[RPBE] zirconium monosilicide (#194): ⟨vF⟩ = 4.156 10⁵ m/s
[DFT-PBEsol] SnGeSi (C2/m): V/N = 25.3 Å^3/atom
[DFT-PBE] β-silicon nitride (0001) surface (#176), 7.3 Å thick film: E_vac − E_CBM = 3.82 eV; vs lab value: Si3N4 (amorphous): electron affinity 2.1 eV
[DFT-r2SCAN] ScCu3In2O6 (#12), neutral indium monovacancy (VIn), supercell of 36 atoms: M_tot per cell = 3 μB, max. atomic spin moment ms = 0.286 μB
[DFT (LDA)] β-lithium gallate: V/N = 10.5 Å^3/atom; vs lab value: volume 10.75 Å³/atom (diffraction)
[DFT-r2SCAN] Na2PtC2 (11-20) surface (#164), 4.5 Å thick film: E_vac − E_CBM = 1.85 eV
[MACE-MPA-0 (machine-learned potential)] Cd2Zn2Sn3GeO12 (R3): V/N = 12.3 Å^3/atom
[r2SCAN+D3(BJ)] Cs3NbO8 (#121), neutral cesium monovacancy (VCs) (8-fold site), 48-atom supercell, referenced to the pure elements (remark: doubtful: it includes the strain energy of another functional's geometry): defect formation energy = 4.45 eV
[DFT-PBE] hexagonal Pd2Ge: crystallographic density Dx = 10.25 g/cm3, average nearest-neighbor distance = 2.561 Å, unit-cell parameter a = 6.801 Å, lattice constant c = 3.464 Å, mean nearest-neighbour (NN) distance of germanium for a coordination number of 9 = 2.624 Å; vs lab value: density 10.69 g/cm³ (Fe2P type, X-ray density), a = 6.712, c = 3.408 Å (Fe2P type)
[DFT-HSE06] rock-salt PbSe (Fm-3m), (110) surface, 8.6 Å film: ionization energy = 5.02 eV
[DFT-PBE] IrCo2Ni (110) surface (#47), 8.4 Å thick film (remark: not the ground state): net magnetic moment μ = 1.16 μB per atom
[DFT (LDA)] tungsten ditelluride, atomically thin sheet: computed largest energy gap near the Fermi level = 1.174 eV, computed energy separation between the highest filled and lowest empty states = 1.174 eV
[DFT (LDA)] PtNiSi2 (100) surface (#31), 3.5 Å thick film: average DOS within approximately ±0.2 eV of the Fermi level = 0.733 states/eV per atom
[DFT-PBE] HgIn, slab cut parallel to the (11-20) plane, about 7 Å thick, with lead in place of the outermost mercury: average nearest-neighbor distance = 3.052 Å, vertical distance between the top and bottom atoms = 5.774 Å, nearest-neighbour separation between a substitutional atom and the host film = 3.107 Å
[PET-OMat-S+D3(BJ) (machine-learned potential)] In3Ga3SbP5 (#157): V/N = 24.1 Å^3/atom
[DFT-r2SCAN] AgAl3, slab cut parallel to the (100) plane, around 10 Å thick, {111} surface in the parent cubic setting: vacuum work function = 4.07 eV